compound  symmetry  system  functional  remark  result  measured
tetragonal ZnIr9V2  P4/mmm, no. 123  Ga on the Zn site, 1 in 4  r²SCAN  -  cell parameter a 3.819 angstrom; length of lattice vector c 11.46 angstrom; average distance from the dopant site to its 12 nearest neighbors 2.733 angstrom; volume change per atom 0.086 %  -
Sn3Ge8Si  Pmm2  -  r²SCAN  -  cell parameter a 4.141 angstrom; unit cell dimension b 4.163 angstrom; length of lattice vector c 17.74 angstrom  -
Y2Sc3InN6  P2/m  neutral N vacancy (next to 1 In, 3 Sc and 2 Y), 24-atom cell, from the pure elements  r²SCAN  -  E_form 3.3 eV  -
(311)-oriented Cu3Au-type InNi3 surface  -  4.4 Å film  HSE  -  computed bandgap 0.0 eV  bulk InNi3 (P63/mmc): band gap 0 eV (a metal, no gap)
PtAuBi2  R-3m  (11-20) surface, 8.0 Å film  WC  -  vacuum work function 4.4 eV  -
Ta2MoN3  P-62m  -  HSE  doubtful: it includes the strain energy of another functional's geometry  ΔHf -1.0 eV per atom  -
InAl3As2Sb2  R3m  neutral Sb-on-Al antisite (next to 1 As and 3 Sb), 32-atom cell  r²SCAN  -  mean radial shift ⟨Δr⟩ of the defect's first neighbours (negative if inward) 0.244 angstrom; max. displacement of host atoms 0.257 angstrom  -
HgZn3Te4  Pmn21  Bi substituting for Hg, 1 in 4  HSE  -  computed max. energy gap near EF 1.463 eV; computed energy gap between occupied and unoccupied states 0.000 eV  -
rhombohedral Tl2ScKI6  R3, no. 146  neutral interstitial Cu, 30-atom cell  r²SCAN  -  total magnetization of the cell 1 μ_B; maximum site-projected spin moment 0.300 μ_B  -
tetragonal BiSn4La3  I4/mcm, no. 140  -  LDA  -  DOS near EF (about ±0.4 eV) 0.545 states/eV per atom  -
orthorhombic Ga2Ba3Ge2  Immm, no. 71  -  PET-OMat-S (machine-learned potential)  -  average volume per atom 32 A^3/atom  -
tetragonal SnZn4Au3Ca2  P-4m2, no. 115  neutral vacant Ca site, 30-atom cell  BEEF-vdW  -  DOS near EF (about ±0.4 eV) 0.395 states/eV per atom  -
monoclinic Bi5Y6Te  C2/m, no. 12  -  LDA  -  DOS near EF (about ±0.4 eV) 0.242 states/eV per atom  -
Zr2WMo3  R-3m  Ti substituting for W, 1 in 4  mBEEF  -  DOS near EF (about ±0.4 eV) 0.663 states/eV per atom  -
RhPt3Sb8  R-3  (0001) surface, 3.7 Å film  r²SCAN  -  DOS near EF (about ±0.2 eV) 0.410 states/eV per atom  -
tetragonal Cu2SrO2  I41/amd, no. 141  -  r²SCAN  -  cell parameter a 5.456 angstrom; length of lattice vector c 9.843 angstrom  a = 5.48 Å (single crystal, X-ray diffraction)